Simulation summary

YLi₂B₂C [I4/mmm] was studied in PET-OMat-S (machine-learned potential), where its bulk modulus equals 80 GPa.

HfSiO₄ [Cmmm] was studied in DFT (PBE), where its bulk modulus equals 237 GPa.

Within DFT (PBE), AgCuAl2 [Pmm2] is found to have a bulk modulus of 99 GPa.

Within DFT (PBE), Pd₂BiSn [P6̄m2] is found to have a bulk modulus of 94 GPa.

ordered In₀.₅Ga₀.₅S [R3m] was studied in vdW-DF-cx, where its bulk modulus equals 32 GPa.

In the lab, NbN (Fm-3m) at ambient pressure shows a bulk modulus of 348 GPa. NbN [Fm-3m] (at 9 GPa) was studied in MS2, where its bulk modulus equals 365 GPa.

Sn₂TiSiO₈ [Cmm2] was studied in SevenNet-0 (machine-learned potential), where its bulk modulus equals 196 GPa.

Measurements on Cu2O (Pn-3m) find a bulk modulus of 112 GPa (cuprite, simple cubic, quoted earlier experiment). Within DFT (PBEsol), Cu₂O [Pn3̄m] is found to have a bulk modulus of 130 GPa.

Within PBE+D3, ordered MgS₀.₅Se₀.₅ [R3m] is found to have a bulk modulus of 53 GPa.

In₃Al₂As₄Bi [R3m] was studied in MACE-MPA-0 (machine-learned potential), where its bulk modulus equals 48 GPa.

CsPbClBr₂ [P4/mmm] was studied in SevenNet-l3i5 (machine-learned potential), where its bulk modulus equals 19 GPa.

ScCu₂GaO₄ [P3̄m1] was studied in DFT (PBEsol), where its bulk modulus equals 154 GPa.

Within PET-OMAD-S (machine-learned potential), Be3Zn3SSe5 [P3m1] is found to have a bulk modulus of 71 GPa.

Within SevenNet-0 (machine-learned potential), ScNbO₄ [Cmmm] is found to have a bulk modulus of 178 GPa.

When NaNO3 (R-3c) is measured, the bulk modulus is 26.7 GPa. calcite-type NaNO₃ was studied in MACE-MPA-0 (machine-learned potential), where its bulk modulus equals 25 GPa.

Within MACE-MPA-0 (machine-learned potential), B2 TiZn [Pm-3m] is found to have a bulk modulus of 107 GPa.

KLaHfO₄ [P4/nmm] was studied in MACE-MPA-0 (machine-learned potential), where its bulk modulus equals 78 GPa.

Zr₃Si₃N₈ [P6̄] was studied in PET-OMat-S (machine-learned potential), where its bulk modulus equals 128 GPa.

ScIn₂GaO₆ [R3] was studied in MACE-MPA-0 (machine-learned potential), where its bulk modulus equals 164 GPa.

SrCaPI [P4/mmm] was studied in PET-MAD-S 1.6 (machine-learned potential), where its bulk modulus equals 41 GPa.

OsO3 [Pm-3m] was studied in DFT (PBEsol), where its bulk modulus equals 250 GPa.

ordered BeTe₀.₂₅S₁.₇₅ [F4̄3m] was studied in MACE-MPA-0 (machine-learned potential), where its bulk modulus equals 47 GPa.

Within PET-MAD-S 1.6 (machine-learned potential), NaAsF4 [R-3m] is found to have a bulk modulus of 66 GPa.

ordered W₀.₂₅Mo₀.₇₅N [P2/m] was studied in DFT (PBEsol), where its bulk modulus equals 390 GPa.

ordered Hf₀.₇₅Zr₀.₂₅N [Pm3̄m] was studied in revPBE, where its bulk modulus equals 257 GPa.

Within SevenNet-l3i5 (machine-learned potential), AlWN₂ [P6₃/mmc] is found to have a bulk modulus of 291 GPa.

ZnSnN2 [P-4m2] was studied in DFT (PBE), where its bulk modulus equals 134 GPa.

Mg₃SeTe₂ [P3̄m1] was studied in MACE-MPA-0 (machine-learned potential), where its bulk modulus equals 48 GPa.

In₂GaAsSb₂ [Pmn2₁] was studied in PET-OMat-S (machine-learned potential), where its bulk modulus equals 43 GPa.

LuMg₂ [Fd3̄m] was studied in MACE-MPA-0 (machine-learned potential), where its bulk modulus equals 41 GPa.

ordered ZnSe₀.₅Te₀.₅ [R3m] was studied in PET-OMat-S (machine-learned potential), where its bulk modulus equals 48 GPa.

Experiment gives CdO (Fm-3m) a bulk modulus of 147 GPa (powder, high-pressure X-ray diffraction). Within DFT (LDA), wurtzite CdO is found to have a bulk modulus of 114 GPa.